Simulation summary

Task: estimate the r²SCAN+rVV10 result for AgGaTeSe [I212121].
Answer: G-modulus 16 GPa and Young's modulus E 43 GPa

Q: What does the RPA on formation and cohesion (on r²SCAN's orbitals) give for rorisite (calcium chlorofluoride)?
A: The formation energy E_f at the RPA level is -3.49 eV atom⁻¹ and the atomisation energy per atom within the random phase approximation (RPA) is 4.63 eV atom⁻¹.

Q: What does r²SCAN+rVV10 give for the (0001) surface of BiGeTe3 [P-31m]?
A: The VBM depth below vacuum is 5.25 eV.

Task: estimate the G0W0@HSE06 result for Cd4TeSeS2 [I-4].
Answer: lowest direct QP gap from one-shot GW starting from HSE06 2.10 eV and G0W0 offset of the lowest direct gap above the band gap (HSE06 starting point) 0.00 eV

Q: What does r2SCAN give for the (100) surface of Cu2HgSnTe3Se [Cm]?
A: The γ_surf is 0.33 J/m2.

Task: estimate the r2SCAN result for HfSe2S [P21/m].
Answer: reaction energy for release of solid selenium -0.02 eV per Se atom and relative mass loss Δm/m0 for the first Se removal step 21.4 %

Task: estimate the G0W0@r²SCAN (with r²SCAN's spin-orbit coupling added) result for SrLa2Te4 [I-42d].
Answer: computed minimum direct band gap (G0W0+SOC) 2.03 eV and smallest vertical gap minus band gap by single-shot GW including spin-orbit effects 0.00 eV

Task: estimate the r2SCAN result for the (100) surface of CuPdS2 [P42/mmc].
Answer: γ_surf 0.60 J/m2

Task: estimate the r2SCAN result for Li5Fe3Ti2O10 [P1].
Answer: ΔHf -2.35 eV atom⁻¹

Q: What does PBEsol give for GaSnO3 [P-31m]?
A: The G-modulus is 38 GPa and the Young's modulus E is 100 GPa.

Task: estimate the r2SCAN result for La2Rh2Sn [P4/mbm].
Answer: volume 23.3 Å^3/atom

Q: What does r2SCAN give for the (112) surface of Sc3OsC4 [Immm]?
A: The work function Φ is 3.62 eV.

Q: What does r2SCAN give for Na3OI [Pm-3m]?
A: The volume is 20.3 Å^3/atom.

Task: estimate the r2SCAN result for the (101) surface of NbNi4As2 [P42/mnm] (no spin).
Answer: γ_surf 1.51 J/m2

Q: What does rev-vdW-DF2 give for Ge2Sb2Se5 [P-3m1]?
A: The mass density is 5.76 g/cm³, the energy above the lowest-energy combination of other phases is 3 meV per atom and the density of states at the Fermi energy is 0.00 per eV per atom.

Q: What does HSE06+D3 give for LiTlHPO3 [C2]?
A: The net spin moment is 0.00 μ_B/atom.

Q: What does r²SCAN+rVV10 give for K3GaF6 [Fm-3m]?
A: The mass density is 3.10 g/cm³, the energy above the lowest-energy combination of other phases is 29 meV per atom and the cohesive energy per atom is 4.16 eV atom⁻¹.

As measured, NiZn (Pm-3m) has a volume of 12.30 Å³/atom (diffraction).
Task: estimate the r2SCAN result for B2 NiZn.
Answer: volume 11.6 Å^3/atom

Q: What does HSEsol give for PbZrO4 [P2/c]?
A: The volume is 12.7 Å^3/atom.

Task: estimate the r²SCAN+rVV10 result for CeAg8Te6 [R-3].
Answer: volume 25.7 Å^3/atom

Task: estimate the the RPA on formation and cohesion (on r²SCAN's orbitals) result for TcOs3 [P63/mmc].
Answer: atomisation energy per atom within the random phase approximation (RPA) 8.32 eV atom⁻¹ and formation energy E_f at the RPA level -0.081 eV atom⁻¹

Task: estimate the r²SCAN+rVV10 result for Ge3As2Se6 [R-3m].
Answer: mass density 5.67 g/cm³, energy above the lowest-energy combination of other phases 112 meV per atom and cohesive energy per atom 3.27 eV atom⁻¹

Q: What does r2SCAN give for the (011) surface of lithium zinc orthogermanate [Pc] (remark: may be polar)?
A: The γ_surf is 0.97 J/m2.

Q: What does r2SCAN give for V3Co20B6 [Fm-3m]?
A: The bulk modulus is 240 GPa.